r²SCAN run on Rh5Y4La in #123 finished: volume per atom = 20.5 Å³/atom
r2SCAN+rVV10 run on InAgBr5 in #15 finished: volume per atom = 30.1 Å³/atom
r2SCAN+U+rVV10 run on FeTlBr4 in #52 finished: volume per atom = 32.7 Å³/atom; vs measured: volume = 33.91 Å³/atom (diffraction)
r²SCAN run on Zn4Pt4Y3 in #71 finished: volume per atom = 18.8 Å³/atom
r²SCAN run on Zn5Ni6V in #65 finished: volume per atom = 11.6 Å³/atom
r2SCAN+U+rVV10 run on C16H20MnN2O18 in #2 finished: volume per atom = 9.2 Å³/atom
r²SCAN run on Ir3Ni2Sr in #191 finished: volume per atom = 16.2 Å³/atom
r²SCAN run on BiAu6Pd5 in #71 finished: volume per atom = 17.1 Å³/atom
r²SCAN run on Pt4YCa2Ge3 in #115 finished: volume per atom = 20.2 Å³/atom
r2SCAN+U+rVV10 run on TlMgMnCl6 in P-3 finished: volume per atom = 25.4 Å³/atom
r2SCAN+rVV10 run on ZnLaRbBr6 in #163 finished: volume per atom = 36.3 Å³/atom
r²SCAN run on IrZr3Hf3Sb2 in #189 finished: volume per atom = 21.5 Å³/atom
r²SCAN run on LaYMg2Ni8 in R3m finished: volume per atom = 14.4 Å³/atom
r2SCAN+rVV10 run on SnLiRbSe2 in #12 finished: volume per atom = 28.9 Å³/atom
r²SCAN run on TaSc2 in #12 finished: volume per atom = 21.8 Å³/atom
r²SCAN run on In2MgSc9 in #123 finished: volume per atom = 23.6 Å³/atom
r²SCAN run on Au5Li4 in #139 finished: volume per atom = 15.7 Å³/atom
r²SCAN run on Ti12Sb3Te in #47 finished: volume per atom = 17.8 Å³/atom
r²SCAN run on MgAgP in P63/mmc finished: volume per atom = 18.1 Å³/atom
r²SCAN run on Pu3NH5 in #15 finished: volume per atom = 13.0 Å³/atom
r²SCAN run on NiWP8 in #163 finished: volume per atom = 14.7 Å³/atom
r2SCAN+rVV10 run on AcLaRb2Se4 in #10 finished: volume per atom = 34.8 Å³/atom
r²SCAN run on MnNb2Si3 in #194 finished: volume per atom = 13.4 Å³/atom
r²SCAN run on AgPtSc in #63 finished: volume per atom = 17.5 Å³/atom
r²SCAN run on AuV6 in #148 finished: volume per atom = 13.8 Å³/atom
r²SCAN run on Hg2Na2PoO6 in #12 finished: volume per atom = 16.1 Å³/atom
r²SCAN run on GaCu2LaGe in #129 finished: volume per atom = 18.1 Å³/atom
r2SCAN+rVV10 run on NH4TlCl4 in #88 finished: volume per atom = 18.5 Å³/atom; vs measured: volume = 19.23 Å³/atom (diffraction)
r²SCAN run on ordered CaMg1.5Zn0.5 in #194 finished: volume per atom = 25.7 Å³/atom
r²SCAN run on Sr2ScPd4Sn3 in P-4m2 finished: volume per atom = 23.2 Å³/atom
r2SCAN+rVV10 run on ZnPd(NH3)4(C2O4)2·4H2O in #23 finished: volume per atom = 9.0 Å³/atom
r2SCAN+rVV10 run on InRbI4 in #161 finished: volume per atom = 45.5 Å³/atom; vs measured: volume = 47.20 Å³/atom (diffraction)